Computed values

Experimentally, Au5Sn (ζ′, hcp, R32) has a formation enthalpy of -0.0601 eV/atom. Within r²SCAN, Au5Sn in C2/m is found to have a heat of formation of 0.00 eV atom⁻¹.

Within GGA-PBEsol, Au3 Ni1 in P4/mmm, tetragonal (biaxial ε_∥ = -3%, (001) plane) is found to have a cell volume per atom of 15.2 A^3/atom.

Within r2SCAN+D3(BJ), S6 Sn3 Te2 Ti1 in P3m1, trigonal (uniaxially strained by -3% along [11-20]) (remark: without LO-TO splitting) is found to have a highest phonon wavenumber at q = 0 (without LO–TO splitting) of 360 cm⁻¹.

Measurements on unstrained HfO2 (monoclinic, P21/c) find a highest zone-centre phonon of 774 cm⁻¹ (highest Raman-active mode, Raman spectroscopy). Within r²SCAN, monoclinic hafnium dioxide in P2_1/c, monoclinic (uniaxially strained by -3.6% along [100]) (remark: without LO-TO splitting) is found to have a highest phonon wavenumber at q = 0 (without LO–TO splitting) of 791 cm⁻¹.

Within GGA-PBEsol, K1 Na1 O6 Ta2 in Fm-3m, cubic (-4.5% (001) biaxial strain, out-of-plane dimension fixed) is found to have a calculated E_gap of 2.31 eV.

Within SevenNet-l3i5 (machine-learned potential), Cd5 O1 Te4 in I-4m2, tetragonal is found to have a bulk modulus of 41 GPa.

Within mBEEF, In2HfZn3 in P4/mmm is found to have a cell volume per atom of 18.9 A^3/atom.

Cd2 Cu1 Pt3 in P-3m1, trigonal was studied in r²SCAN, where its average DOS within approximately ±0.2 eV of the Fermi level equals 0.512 states/eV per atom.

Within r²SCAN, Hf1 Ni2 Si2 in I4/mmm, tetragonal (uniaxially strained by +1% along [001]) is found to have an average DOS within approximately ±0.2 eV of the Fermi level of 0.518 states/eV per atom, a direction-averaged ω_p of 5.426 eV, a basal-plane Drude plasma energy ħω_p of 4.679 eV, a c-axis Drude plasma frequency of 6.674 eV, a ⟨ρλ⟩ (orientational average) of 9.809 10⁻¹⁶ Ω m² and an in-plane ρ_0 × λ (⊥ c) of 12.06 10⁻¹⁶ Ω m².

Measurements on Er2BiO2 (I4/mmm) find a = 3.845 Å (powder). Within GGA-PBEsol, anti-ThCr2Si2-type Er2BiO2 is found to have a lattice parameter a of 3.788 Å, a c of 13.89 Å, a ρ_calc of 9.591 g/cc and an average nearest-neighbor distance of 2.470 Å.

cobalt cyanamide in P6_3/mmc, hexagonal was studied in HSE06 (remark: doubtful: a missing or small moment may come from starting with too little spin, or none), where its heat of formation equals 0.29 eV atom⁻¹.

N4 Ta1 Ti1 Zr2 in Pmm2, orthorhombic (same cell size and shape as HfZr2TiN4) was studied in r²SCAN, where its electron-phonon coupling parameter equals 0.594 and its electron mean free path at 300 K equals 4.588 nm.